How well do first-principles methods describe orthorhombic LaFeO3 (Pnma)?

### Young's modulus
| source | value | notes |
|---|---|---|
| r2SCAN+U+rVV10 | 223 GPa | calculated |
| r2SCAN+U | 219 GPa | calculated |
| r²SCAN | 211 GPa | calculated |
| measured | 213 GPa | ceramic |

### Néel temperature
| source | value | notes |
|---|---|---|
| r²SCAN | 663 K | calculated |
| r2SCAN+U fit to orders, Monte Carlo | 612 K | calculated |
| HSE06 fit to orders, Monte Carlo, by the fit to orders in HSE06 | 557 K | calculated |
| measured | 740 K | orthoferrite, canted antiferromagnet, printed as Tc |
| measured | 750 K | perovskite, G-type |
| measured | 738 K | perovskite, Fe sublattice ordering, slightly canted |
| measured | 480 °C, or 753 K | - |

### Bulk modulus
| source | value | notes |
|---|---|---|
| r2SCAN+U+rVV10 | 181 GPa | calculated |
| r2SCAN+U | 176 GPa | calculated |
| r²SCAN | 175 GPa | calculated |
| measured | 170 GPa | powder, 290 K, high-pressure neutron diffraction to 5.5 GPa |
| measured | 175 GPa | powder, 110 K, high-pressure neutron diffraction to 6.4 GPa |
| measured | 172 GPa | high-pressure diffraction |

### Volume
| source | value | notes |
|---|---|---|
| GGA-PBE | 12.39 Å³/atom | calculated |
| revPBE | 12.66 Å³/atom | calculated |
| B3LYP | 12.52 Å³/atom | calculated |
| GGA-PBEsol | 11.14 Å³/atom | calculated |
| BEEF-vdW | 12.58 Å³/atom | calculated |
| HSE06 | 12.12 Å³/atom | calculated |
| r²SCAN | 12.14 Å³/atom | calculated |
| LDA | 10.72 Å³/atom | calculated |
| HSEsol | 11.8 Å³/atom | calculated |
| vdW-DF3-opt2 | 11.37 Å³/atom | calculated |
| PBE+U | 12.53 Å³/atom | calculated |
| r2SCANh | 12.08 Å³/atom | calculated |
| RPBE | 12.77 Å³/atom | calculated |
| PBE0 | 12.11 Å³/atom | calculated |
| measured | 12.10 Å³/atom | 50 K, diffraction |
| measured | 12.14 Å³/atom | 275 K, diffraction |
| measured | 12.11 Å³/atom | diffraction |

### Formation energy
| source | value | notes |
|---|---|---|
| optB88-vdW | -2.677 eV/atom | calculated |
| LAK | -2.858 eV/atom | calculated |
| r2SCANh | -2.885 eV/atom | calculated |
| r2SCAN0 | -3.028 eV/atom | calculated |
| PBE0 | -2.76 eV/atom | calculated |
| BEEF-vdW | -2.468 eV/atom | calculated |
| GGA-PBE | -2.397 eV/atom | calculated |
| LDA | -2.717 eV/atom | calculated |
| r²SCAN | -2.79 eV/atom | calculated |
| revPBE | -2.259 eV/atom | calculated |
| B3LYP | -2.822 eV/atom | calculated |
| HSE06 | -2.734 eV/atom | calculated |
| GGA-PBEsol | -2.476 eV/atom | calculated |
| BLYP | -2.509 eV/atom | calculated |
| measured | -1351 kJ/mol, or -2.801 eV/atom | formation enthalpy, compiled experimental thermochemistry |
| measured | -1374 kJ/mol, or -2.848 eV/atom | formation enthalpy, 298 K |

### Highest zone-center phonon (calculated without LO-TO splitting)
| source | value | notes |
|---|---|---|
| r2SCAN+U | 666 cm⁻¹ | calculated |
| measured | 641.9 cm⁻¹ | powder, 80 K, Raman |
| measured | 642 cm⁻¹ | at 80 K, by Raman scattering, on a powder |

### Net moment
| source | value | notes |
|---|---|---|
| r2SCAN+U | 0 μB/atom | calculated |
| r2SCAN+rVV10 | 0 μB/atom | calculated |
| GGA-PBE | 0 μB/atom | calculated |
| vdW-DF-cx | 0.596 μB/atom | calculated |
| HSE06 | 0 μB/atom | calculated |
| r²SCAN | 0 μB/atom | calculated |
| r2SCANh | 0 μB/atom | calculated |
| optB88-vdW | 0.616 μB/atom | calculated |
| optB86b-vdW | 0.6 μB/atom | calculated |
| GGA-PBEsol | 0.578 μB/atom | calculated |
| r2SCAN+U+rVV10 | 0 μB/atom | calculated |
| AM05 | 0.586 μB/atom | calculated |
| LDA | 0.52 μB/atom | calculated |
| PBE+U | 0 μB/atom | calculated |
| measured | 0.0088 μB | saturation moment per atom, orthorhombic perovskite, single crystal, in a saturating field, weak ferromagnetic moment of canted antiferromagnet, bulk |

### Density
| source | value | notes |
|---|---|---|
| r2SCAN+U | 6.6 g/cm³ | calculated |
| r²SCAN | 6.64 g/cm³ | calculated |
| PBE+U | 6.43 g/cm³ | calculated |
| r2SCANh | 6.67 g/cm³ | calculated |
| r2SCAN+rVV10 | 6.71 g/cm³ | calculated |
| r2SCAN+U+rVV10 | 6.66 g/cm³ | calculated |
| GGA-PBE | 6.51 g/cm³ | calculated |
| HSE06 | 6.65 g/cm³ | calculated |
| measured | 6.705 g/cm³ | orthorhombic perovskite, Pbnm, powder, XRD Rietveld refinement |
| measured | 6.63 g/cm³ | orthorhombic |
| measured | 6.631 g/cm³ | perovskite, from unit-cell volume |

### Curie-Weiss temperature
| source | value | notes |
|---|---|---|
| r²SCAN | -831 K | calculated |
| r2SCAN+U fit to orders | -1019 K | calculated |
| measured | -2000 K | very approximate, Curie-Weiss law poorly obeyed |